First-principles data

* tetragonal LiGe (I4₁/amd): DFT (r2SCAN) volume 15.7 Å^3/atom [expt.: LiGe (I41/a): volume 17.23 Å³/atom (293 K, diffraction)]
* Te8S (C2): DFT (r2SCAN) theoretical density 5.53 g/cm³, E_hull (compound itself excluded from the hull) 12 meV/atom, energy of cohesion 2.33 eV atom⁻¹
* orthorhombic carborundum (Pnma): hybrid DFT (HSE06) calculated smallest direct gap 3.31 eV, theoretical density 3.15 g/cm³, E_hull (compound itself excluded from the hull) 75 meV/atom [expt.: SiC (3C, F-43m): smallest direct gap 5.8 eV (X5v-X1c critical point transition, assigned with band calculation, reflectivity); SiC (hexagonal or cubic): density 3.217 g/cm³]
* cubic AgGaAl (F4̄3m): DFT (r2SCAN) B0 79 GPa
* monoclinic LaSeS (P2₁/c): r²SCAN+rVV10 theoretical density 5.70 g/cm³, E_hull (compound itself excluded from the hull) -17 meV/atom, energy of cohesion 5.47 eV atom⁻¹, N(EF) 0.02 per eV per atom
* beta-niobium hemicarbide: phonons alone in r²SCAN, at 300 K electron MFP at 300 K (r²SCAN, incl. SOC correction if any) 5.7 nm, phonon-limited electrical resistivity at 300 K 37.78 μΩ·cm [expt.: Nb2C (hcp, P63/mmc): resistivity 65 μΩ cm (298 K)]
* tetragonal PbYBiZrO₆(112) slab (P4bm): r²SCAN+rVV10 (remark: may be polar) surface formation energy 0.91 J m⁻²
* tetragonal Na₂LaAlS₄ (I4̄2m): DFT (r2SCAN) volume 23.2 Å^3/atom
* orthorhombic cesium strontium iodide (Cmcm): r²SCAN, averaged at 300 K, over all directions mean hole effective mass mh* 2.80 m₀
* rhombohedral SrHfZr₂N₄ (R3m): DFT (r2SCAN) volume 13.1 Å^3/atom
* monoclinic NaZnInWN₄ (Pc): hybrid DFT (HSE06) calculated VBM–CBM gap 3.11 eV
* tetragonal NiMn₄N₅ (I4/mmm): DFT (r2SCAN) volume 9.0 Å^3/atom
* B2 MgPd: DFT (r2SCAN) volume 15.7 Å^3/atom [expt.: volume 15.78 Å³/atom (diffraction)]
* orthorhombic YIn₁₁N₁₂ (Pmc2₁): HSE06 with spin-orbit coupling where it matters, at 300 K HSE06 electron DOS mass 0.12 m₀
* α-cadmium diphosphide: DFT (r2SCAN) volume 23.4 Å^3/atom [expt.: volume 23.07 Å³/atom (diffraction)]
* trigonal Ge₂SbO₆ (P3̄1m): r²SCAN+rVV10 ΔEf -1.66 eV atom⁻¹